Calculated properties

With MACE-MPA-0+D3(BJ) (machine-learned potential), we obtain for rhombohedral As₄HgIn₄S (space group R3m, No. 160) an elastic tensor component C44 of 15.98 GPa, a Poisson's ratio (Voigt–Reuss–Hill average) of 0.351, a speed of sound (longitudinal, polycrystalline) of 3.704 km s⁻¹, a polycrystalline shear wave velocity of 1.773 km s⁻¹ and a Debye temperature from elastic constants of 194.6 K.
With HSE06, we obtain for tetragonal Cs₂F₄Mn (space group I4/mmm, No. 139) a net magnetic moment μ of 0.00 Bohr magnetons per atom.
Calculations on AsTaO4 (space group Cmc21) with PBEsol yield a CBM effective mass of 2.25 m0.
Calculations on RuAuF6 (space group R-3m) with r2SCAN (remark: doubtful) yield a directionally averaged hole effective mass (harmonic mean) of 3.667 m0.
With HSE12s, we obtain for orthorhombic AlCuZr (space group Imma, No. 74) a density of electronic states g(E) within roughly 0.2 eV on either side of the Fermi level of 0.417 states/eV per atom, an electron spin polarization in an energy window around EF of -2.67 % and a maximum site-projected spin moment of 0.803 μ_B.
With SCAN+rVV10, we obtain for trigonal Sc₆SeTe₈ (space group P3m1, No. 156) ((0001) plane strained biaxially by -1%) a theoretical smallest direct gap of 1.172 eV.
With r²SCAN+rVV10, we obtain for Sc3Cu4 (space group I4/mmm) a density of electronic states g(E) within roughly 0.2 eV on either side of the Fermi level of 0.516 states/eV per atom, an electron spin polarization in an energy window around EF of 30.25 % and a maximum site-projected spin moment of 0.335 μ_B.
Calculations on monoclinic ordered ZrI₂Br₀.₅Cl₀.₅ (space group Pm, No. 6) with r²SCAN+D3(BJ) yield a shortest center-to-vertex distance in the I coordination polyhedron of 2.876 Å and a longest I bond length in the first coordination shell of 2.946 Å.
With r2SCAN, we obtain for orthorhombic CaPb₂Te₃ (space group Immm, No. 71) a longest Ca bond length in the first coordination shell of 3.247 Å.
With PET-OMat-S (machine-learned potential), we obtain for rhombohedral Co₃Ga₂In₂ (space group R-3m, No. 166) a formation enthalpy of 0.00 eV per atom.
Calculations on monoclinic AgCu₇ (space group P2/m, No. 10) with PET-OMat-S (machine-learned potential) yield a VRH shear modulus G of 40.48 GPa, a Young's modulus E in the Hill approximation of 110.2 GPa, a Poisson's ratio (Voigt–Reuss–Hill average) of 0.361, a speed of sound (longitudinal, polycrystalline) of 4.529 km s⁻¹, a polycrystalline shear wave velocity of 2.110 km s⁻¹ and a Debye temperature from elastic constants of 303.8 K.
With EAM (force field), we obtain for rhombohedral Cu₇W₆ (space group R-3m, No. 166) a VRH shear modulus G of 84.81 GPa, a Young's modulus E in the Hill approximation of 224.3 GPa, an elastic tensor component C11 of 365.3 GPa, an elastic tensor component C12 of 168.7 GPa, an elastic tensor component C13 of 132.7 GPa and an elastic tensor component C33 of 308.7 GPa.
With PBEsol, we obtain for orthorhombic Mo₃Nb₃W₂ (space group Immm, No. 71) ((001) plane strained biaxially by -1%) a theoretical band gap of 0.00 eV.
Calculations on tetragonal As₂Zn (space group I4₁22, No. 98) with PBEsol yield a relative energy E_rel (reference: P-3m1 structure) of -144.5 meV per atom.
With PBEsol, we obtain for trigonal ordered Cd₀.₁₂₅Zn₀.₈₇₅S (space group P3m1, No. 156) a cell volume per atom of 19.9 Å^3/atom.
Calculations on TiMnIrPt (space group Pmmm) with HSE06 yield a net magnetic moment μ of 0.95 Bohr magnetons per atom.
With PBEsol, we obtain for monoclinic Al₃As₃BN (space group Cm, No. 8) a formation enthalpy of -0.25 eV per atom.
With SCAN+rVV10, we obtain for trigonal MoS₄Se₄V₃ (space group P3m1, No. 156) a density of electronic states g(E) within roughly 0.4 eV on either side of the Fermi level of 0.514 states/eV per atom, an electron spin polarization in an energy window around EF of 27.35 % and a maximum site-projected spin moment of 1.112 μ_B.
Calculations on tetragonal AgHRaS (space group P4/nmm, No. 129) with PBEsol yield a cell volume per atom of 21.2 Å^3/atom.
With rSCAN, we obtain for tetragonal AlCuSiTe₄ (space group I-4, No. 82) (remark: doubtful) a directionally averaged hole effective mass (harmonic mean) of 0.383 m0.
When C2Ca (P-1) is measured, the volume is 16.32 Å³/atom (diffraction). Calculations on C₂Ca-II (space group C2/c, No. 15) with HSE12s yield a cell volume per atom of 16.1 Å^3/atom.
Calculations on monoclinic Al₂Hf₂O₇ (space group C2/m, No. 12) with r²SCAN+rVV10 yield a formation enthalpy of -3.35 eV per atom.
Calculations on tetragonal FeSn₄ (space group P4/mcc, No. 124) ((001) plane strained biaxially by +1%) with MACE-MPA-0 (machine-learned potential) yield a cell volume per atom of 23.7 Å^3/atom.
With RS-DDH, we obtain for Sc2VAsO8 (space group Amm2) a theoretical band gap of 5.65 eV.
With r2SCAN, we obtain for rhombohedral ordered Hf₀.₅Zr₁.₅ZnAl₃ (space group R3m, No. 160) a formation enthalpy of -0.56 eV per atom.
Calculations on hexagonal Ga₂Y (space group P6/mmm, No. 191) with WC yield a density of electronic states g(E) within roughly 0.2 eV on either side of the Fermi level of 0.412 states/eV per atom and an avg. Fermi velocity vF of 6.367 10⁵ m/s.
With r2SCAN, we obtain for monoclinic ordered Ga₀.₄Al₀.₆P (space group Cm, No. 8) (uniaxial strain ∥ [100]: -1.5%) a theoretical band gap of 1.76 eV.
With HSE06, we obtain for orthorhombic Au₂K₂Te₄Ti (space group C222, No. 21) a strong-absorption onset (α = 10 μm⁻¹) of 1.877 eV, a reflectivity at 589 nm of 36.11 %, an optical constant n at 589 nm of 3.714, a 589 nm extinction coefficient of 1.016, an optical constant n at 193 nm of 2.000 and a 193 nm extinction coefficient of 1.422.
Calculations on hexagonal Co₂Cu₃Zr₃ (space group P-62m, No. 189) with r2SCAN yield a cell volume per atom of 15.6 Å^3/atom.
Experimentally, Co (P63/mmc) has a density of 8.9 g/cm³ (α, hexagonal) and a = 2.502, c = 4.059 Å (α, hcp). Calculations on hcp Co with PBEsol yield a density ρ of 9.474 g/cm3, an average nearest-neighbour interatomic distance of 2.434 Å, a cell length a of 2.455 Å, a c-axis lattice parameter of 3.959 Å and an average nearest-neighbor distance at the 12-coordinate Co site of 2.445 Å.
With PET-OMat-S (machine-learned potential), we obtain for Ni5Ag4 (space group I4/mmm) a VRH shear modulus G of 45.43 GPa, a Young's modulus E in the Hill approximation of 122.0 GPa, an elastic tensor component C11 of 210.4 GPa, an elastic tensor component C12 of 70.60 GPa, an elastic tensor component C13 of 108.6 GPa and an elastic tensor component C33 of 171.7 GPa.
With HSE06, we obtain for trigonal ordered Mg₀.₅Hg₀.₂₅Cd₀.₂₅Te (space group P3m1, No. 156) a density ρ of 5.238 g/cm3, an average nearest-neighbour interatomic distance of 2.812 Å, a cell length a of 4.610 Å, a c-axis lattice parameter of 15.02 Å and an average nearest-neighbor distance at the 4-coordinate Cd site of 2.839 Å.